DFT results

[r2SCAN] NbGeSb (P4/nmm), (0 0 1) slab: E_vac − E_F = 4.96 eV
[r2SCAN] ZrSiS (P4/nmm): ρ = 4.90 g/cm³, energy above the convex hull of competing phases = -101 meV/atom, cohesive energy per atom = 5.79 eV per atom, DOS at the Fermi level = 0.12 per eV per atom; vs experiment: density = 4.91 g/cm³ (tetragonal, directly measured density)
[r2SCAN] YbRhGe (Pnma), (210) surface: E_vac − E_F = 3.55 eV
[PBE] rock-salt LaSe: ρ = 6.36 g/cm³, cohesive energy per atom = 5.42 eV per atom, DOS at the Fermi level = 0.68 per eV per atom; vs experiment: cohesive energy = 5.503 eV per atom (extrapolated to 0 K from high temperature, Knudsen effusion mass spectrometry)
[r2SCAN] Ti2Ge2SbS (P4/nmm): formation energy per atom = -0.69 eV per atom
[r2SCAN] LuIrGe2 (Immm): ρ = 11.55 g/cm³, energy above the convex hull of competing phases = -9 meV/atom, cohesive energy per atom = 5.58 eV per atom, DOS at the Fermi level = 0.31 per eV per atom
[VASP (PBE)] C-doped Al15Ga21N36: defect energy level relative to the valence band maximum = 0.6778 eV, capture barrier for holes = 0.109 eV, DLTS peak position = 300 K, energy of the luminescence band = 3.19 eV
[PBE] TiC on 1.8 nm HfO2 and 0.7 nm SiO2, oxygen plane with 3 N, contact plane with 4 Al: work of separation (WoS) = 5.86 J/m^2
[r2SCAN] PaGeTe (P4/nmm): V/N = 25.6 A^3/atom
[DD-RSH-CAM] Pb2LaO3I (Pmma): calculated DD-RSH-CAM band gap = 3.68 eV
[PBEsol] Cu6ZnSn (P-6m2): magnetic moment = 0.00 μB/atom
[PBE] H–Si(μ-O)Si–OH surface dimer: destabilisation due to strain and steric congestion = -0.09 eV per dimer
[r2SCAN] Ir4In3GaB2 (C2): formation energy per atom = -0.28 eV per atom
[optB86b-vdW] ZrCl (R-3m): V/N = 22.4 A^3/atom; vs experiment: volume = 22.37 Å³/atom (diffraction)
[r2SCAN+U] layered LiCrO2 (R-3m): site magnetic moment (max.) = 2.41 μB, spontaneous magnetization = 0.00 T, ferromagnetic stabilization energy relative to the lowest competing magnetic order = -45 meV per magnetic atom; vs experiment: ordered moment = 2.68 μB (for Cr, give or take 0.13)
[HSE06] NiPdO4 (Fdd2): calculated minimum vertical gap between the valence and conduction bands = 1.31 eV
[r2SCAN] CsLiH2 (P4/mmm): magnetic moment = 0.00 μB/atom
[r2SCAN] Pr4Ir6Ge10H (P1), spin polarisation off: formation energy per atom = -0.75 eV per atom
[r2SCAN] Gd5Ni3 (I4/mcm): magnetic moment = 4.85 μB/atom
[r2SCAN] Heusler Ni2MnSb: V/N = 13.7 A^3/atom; vs experiment: volume = 13.50 Å³/atom (diffraction)
[r2SCAN] YBi2HO4 (P4/mmm): formation energy per atom = -1.77 eV per atom
[r2SCAN] layered antiperovskite Li7O2Br3 (I4/mmm): depth of the hole polaron level = 2.05 eV, self-trapping energy of the hole polaron = 0.79 eV
[our DFT code (PBEsol)] SiO2: α-quartz with 1 N added and 2 O removed, in charge state +1, structure 42fda0: energy relative to the starting structure = -0.26 eV
[r2SCAN] Tm2SiO5 (P21/c): ρ = 7.67 g/cm³, energy above the convex hull of competing phases = 16 meV/atom